Calculated properties

At the DFT (PBE) level, rhombohedral ordered Sn0.1Si0.4Ge0.5 in R3m (+2% biaxial strain in the (11-20) plane, other dimensions held) (remark: doubtful: the k-mesh, or the interpolation on it, may be too coarse) shows a D(E) averaged from about 0.2 eV below to about 0.2 eV above EF of 0.064 states/eV per atom. At the DFT (PBEsol) level, EuB6 in Pm-3m shows a min. optical phonon freq. at Γ (imag. as negative) of 140.5 1/cm. At the HSE06@PBE level, rhombohedral AlAuAsI in R3m (+1.6% biaxial strain in the (0001) plane) shows a calculated band gap of 1.6 eV. According to DFT (PBEsol), cubic Zn3Li2Te4 in P-43m (-1.6% biaxial strain in the (111) plane) has an atomic volume of 25 Å^3/atom. At the PET-OMat-S (machine-learned potential) level, orthorhombic SnPd3 in Pmmn (-0.8% biaxial strain in the (100) plane) shows an atomic volume of 16 Å^3/atom. In experiments on unstrained SnPd3 (Pm-3m), the volume is 15.61 Å³/atom (diffraction). At the MACE-MPA-0 (machine-learned potential) level, LaLuAl2O6 in P4/mmm shows a C44 of 134.2 GPa. According to HSE06 hybrid DFT, a two-dimensional (2D) nanosheet of PtSe2 has a calculated band gap of 1.9 eV. According to vdW-DF2, monoclinic ordered Si0.75Ge0.25O2 in C2/m has a conduction-band effective mass of 0.42 mₑ. At the PET-OMat-S (machine-learned potential) level, cubic V2Nd2O7 in Fd-3m (+1.5% biaxial strain in the (001) plane) shows a strain energy of 5.273 meV/atom and a mean in-plane normal stress in the tension-positive convention of 4.418 GPa. At the DFT (PBE) level, monoclinic Ta2ZrN3 in C2/m shows an atomic volume of 11 Å^3/atom. According to DFT (PBEsol), Al5In3P2N2Sb4 in Cm has a ⟨d⟩ from the N site to its 4 NNs of 2.090 Å. At the DFT (PBEsol) level, tetragonal Co2BaAs2 in I4/mmm (at 20 GPa) shows a D(E) averaged from about 0.2 eV below to about 0.2 eV above EF of 0.706 states/eV per atom. According to r2SCAN meta-GGA, VPt3 in Pm-3m has a total magnetic moment per atom of 0.3 μB per atom. Experiment gives it a saturation moment per atom of 0.0253 μB (Cu3Au type, atomically ordered). At the HSE06 hybrid DFT level, a two-dimensional (2D) nanosheet of PbP shows an E_vac − E_CBM of 4.5 eV. According to DFT (PBE), trigonal Bi3Sn2In3Au7 in P3m1 (-1.5% biaxial strain in the (0001) plane) has an atomic volume of 25 Å^3/atom. According to DFT (PBE), orthorhombic NbHf2CN2 in Imm2 has an enthalpy of formation of -1.4 eV/atom. According to DFT (PBE), Hf2ZrV2S10 in R3m (remark: doubtful: the average over energy may be far from the value at the Fermi level itself, and can even change the other way) has a D(E) averaged from about 0.4 eV below to about 0.4 eV above EF of 0.362 states/eV per atom. According to r2SCAN meta-GGA, tetragonal ordered Sr0.5Ca0.5RuO3 in I-42m (-0.8% biaxial strain in the (001) plane) (remark: doubtful: the average over energy may be far from the value at the Fermi level itself, and can even change the other way) has a D(E) averaged from about 0.2 eV below to about 0.2 eV above EF of 0.266 states/eV per atom. According to DFT (PBEsol), hexagonal Bi3Zn4Sb in P-6m2 has a D(E) averaged from about 0.2 eV below to about 0.2 eV above EF of 0.364 states/eV per atom. At the MACE-MPA-0 (machine-learned potential) level, tetragonal ordered AlP0.8Sb0.2 in I-4 shows a min. optical phonon freq. at Γ (imag. as negative) of 115.3 1/cm. According to PET-OMat-S (machine-learned potential), L10 FeNi in P4/mmm (-0.5% biaxial strain in the (001) plane) has a min. optical phonon freq. at Γ (imag. as negative) of 203.2 1/cm. At the DFT (PBE) level, orthorhombic AlCoMoTi in Pmmm (+3% biaxial strain in the (010) plane) shows a min. optical phonon freq. at Γ (imag. as negative) of 112.0 1/cm. According to DFT (PBEsol), a two-dimensional (2D) nanosheet of MoSnS4 has a D(E) averaged from about 0.2 eV below to about 0.2 eV above EF of 0.383 states/eV per atom. According to PBE+D4, tetragonal CdLi2SiSe4 in I-4 has a C33 of 51.22 GPa and a C44 of 21.82 GPa. At the PET-OMat-S+D3(BJ) (machine-learned potential) level, monoclinic Al3Y2B3N8 in Pm shows a min. optical phonon freq. at Γ (imag. as negative) of -387.7 1/cm. According to DFT (PBEsol), rhombohedral WRu3O8 in R-3 (+0.8% biaxial strain in the (0001) plane) has an atomic volume of 10 Å^3/atom. At the DFT-LDA level, rhombohedral ZnK4As2 in R-3m shows an atomic volume of 33 Å^3/atom. Experimentally, ZnK4As2 (R-3m) has a volume of 36.67 Å³/atom (293 K, diffraction). At the rSCAN level, a two-dimensional (2D) nanosheet of SnTa3Se8 shows a WF of 5.0 eV. At the DFT (PBEsol) level, marcasite-type FeP2 in Pnnm (+1.5% biaxial strain in the (001) plane) shows a lattice parameter a of 4.996 Å, a b lattice parameter of 5.668 Å, a c-axis lattice parameter of 2.667 Å, a crystal density of 5.179 g/cm³, a ⟨dNN⟩ of 2.247 Å and a shortest center-to-vertex distance in the Fe coordination polyhedron of 2.247 Å. Experimentally, FeP2 (oP6, Pnnm) has a = 4.99 Å (on the paper's own axes). Experimentally, unstrained FeP2 (Pnnm) has a density of 5.12 g/cm³ (X-ray). At the mBJ level, monoclinic ordered Sc0.125Ga0.5Al0.375N in Pm (-3% uniaxial strain along [100]) shows a calculated smallest direct gap of 3.679 eV. According to r2SCAN meta-GGA, monoclinic TiSiO4 in P2 (-3.6% uniaxial strain along [010]) (remark: doubtful) has a conduction-band effective mass of 2.00 mₑ. According to PBE+U, hexagonal VNa3Ge2O7 in P63/mmc has a total magnetic moment per atom of 0.2 μB per atom.